Computed values

LuPt2Al (Fm-3m) by HSE06 => average volume per atom 17.3 Å³ per atom
monoclinic Pb₂Sn₂AsSb₃ (C2/m, monoclinic) by vdW-DF2 => average volume per atom 33.8 Å³ per atom
cubic Sc₃AlO (Pm-3m, cubic) by PBEsol => average volume per atom 16.4 Å³ per atom
cubic PdAl₂ (Fm-3m, cubic), ε_biax = -0.5% in the (110) plane by PBEsol => average volume per atom 16.9 Å³ per atom
triclinic C₆H₁₂S₂ (P-1, triclinic) by HSE06+D3(BJ) => average volume per atom 10.1 Å³ per atom
trigonal Sn₄GeSi₃ (P3m1, trigonal), at a pressure of 2 GPa by r2SCAN => average volume per atom 26.5 Å³ per atom
rock-salt HfN (Fm-3m), -1.2% uniaxial strain along [111] by r2SCAN => average volume per atom 11.5 Å³ per atom; vs experimental value: unstrained HfN (Fm-3m): volume = 11.53 Å³/atom (diffraction)
tetragonal Ni₄CoAl₅ (P4/mmm, tetragonal) by SevenNet-0 (machine-learned potential) => average volume per atom 11.9 Å³ per atom